{"formula": "LiScTe2", "sg": "Imm2, No. 44", "xc": "DFT-r2SCAN", "relative energy vs. P-3m1 ordering [meV atom⁻¹]": 42.94}
{"formula": "MgZr7", "sg": "Immm, No. 71", "xc": "DFT-r2SCAN", "near-Fermi-level density of states (DOS, window half-width ≈ 0.2 eV) [states/eV per atom]": 0.785}
{"formula": "ordered Mg0.2Zn0.8S0.8Te0.2", "sg": "I-4m2, No. 119", "xc": "TASK", "effective mass of electrons [m0]": 0.26}
{"formula": "Cd2HgZnS4", "sg": "P1", "xc": "DFT-PBEsol", "harmonic mean of the directional hole effective masses [m0]": 0.274, "energy difference ΔE with respect to the Pm arrangement having 62% dissimilar-atom pairs [meV atom⁻¹]": -2.103}
{"formula": "Y2Cu2Te", "sg": "P-6m2", "xc": "DFT-HSE06", "near-Fermi-level density of states (DOS, window half-width ≈ 0.2 eV) [states/eV per atom]": 0.439}
{"formula": "Zr2CrHf2Mn", "sg": "Cmcm, No. 63", "xc": "DFT-PBEsol", "remark": "without LO-TO splitting", "highest-frequency Γ mode without LO–TO splitting [1/cm]": 276}
{"formula": "CsAu", "sg": "Pm-3m, No. 221", "case": "pressure: 4 GPa", "xc": "rev-vdW-DF2", "mean atomic volume [Å³/atom]": 32.9, "measured": "CsAu (Pm-3m) at ambient pressure: volume = 38.71 Å³/atom (diffraction)"}
{"formula": "Bi2Ge3S3Te3", "sg": "R3m, No. 160", "xc": "HSE12s", "calculated band-gap energy [eV]": 0.00}
{"formula": "NiPtAg4Cu10", "sg": "Pm, No. 6", "case": "uniaxial ε_[001] = +3%, ε⊥ = 0", "xc": "EAM (force field)", "strain energy [meV atom⁻¹]": 7.741, "stress along the uniaxial loading direction (positive for tension) [GPa]": 5.856}
{"formula": "Ti2PtNiSi2", "sg": "R3m, No. 160", "xc": "LAK", "E_form [eV per atom]": -0.82}
{"formula": "PbSnZn2Se4", "sg": "R3m, No. 160", "xc": "DFT-PBEsol", "mean atomic volume [Å³/atom]": 22.5}
{"formula": "MgLa2CoC", "sg": "P4/mmm, No. 123", "case": "pressure: 2 GPa", "xc": "DFT-HSE06", "near-Fermi-level density of states (DOS, window half-width ≈ 0.2 eV) [states/eV per atom]": 0.502}
{"formula": "MgAuBi", "sg": "P63/mmc, No. 194", "xc": "DFT-r2SCAN", "mean atomic volume [Å³/atom]": 22.9}
{"formula": "ordered Cs1.5Rb0.5KSb", "sg": "P3m1, No. 156", "xc": "DFT-HSE06", "calculated smallest direct gap [eV]": 0.858}
{"formula": "RbK2Cu3As2", "sg": "R-3m, No. 166", "xc": "PET-MAD-S 1.6 (machine-learned potential)", "mean atomic volume [Å³/atom]": 25.1}
{"formula": "ordered Hf1.5Ti0.5CrSi2", "sg": "Amm2, No. 38", "case": "+1% [100] uniaxial strain", "xc": "DFT-r2SCAN", "calculated band-gap energy [eV]": 0.00}
{"formula": "CH7P7Se4", "sg": "Pc, No. 7", "xc": "DFT (LDA)", "harmonic mean of the directional hole effective masses [m0]": 1.390}
{"formula": "Ru2In3Pb", "sg": "Fmmm, No. 69", "xc": "DFT-HSE06", "near-Fermi-level density of states (DOS, window half-width ≈ 0.4 eV) [states/eV per atom]": 0.420}
{"formula": "WO3", "sg": "P4/nmm", "case": "+1.5% shear strain between [001] and [100]", "xc": "DFT-HSE06", "calculated band-gap energy [eV]": 1.72, "measured": "WO3 (P21/c): band gap = 2.7 eV (n-type)"}
{"formula": "Nb2GaC MAX phase", "sg": "P63/mmc, No. 194", "case": "+1% [0001] uniaxial strain", "xc": "DFT (LDA)", "near-Fermi-level density of states (DOS, window half-width ≈ 0.2 eV) [states/eV per atom]": 0.437}
{"formula": "In4GaScSb6", "sg": "Pmm2, No. 25", "xc": "v2-sregTM", "effective mass of electrons [m0]": 0.07}
{"formula": "W4ReMo3Sn4", "sg": "Amm2", "case": "+1.5% biaxial strain in the (100) plane, other dimensions held", "xc": "DFT-r2SCAN", "mean nearest-neighbour (NN) spacing [Å]": 2.751, "min. Re–1NN distance [Å]": 2.660, "maximum first-shell Re–neighbour separation r_max [Å]": 3.206}
{"formula": "AsSb", "sg": "P63mc, No. 186", "xc": "vdW-DF3-opt1", "remark": "doubtful: it includes the strain energy of another functional's geometry", "E_form [eV per atom]": 0.20}
{"formula": "CdBr2", "case": "ultrathin sheet, uniaxially strained in-plane by +2%, normal to a shortest lattice vector, remaining dimensions unchanged", "xc": "MACE-MPA-0+D3(BJ) (machine-learned potential)", "strain energy [meV atom⁻¹]": 1.399, "σ2D (uniaxial, tensile positive) [N/m]": 0.471}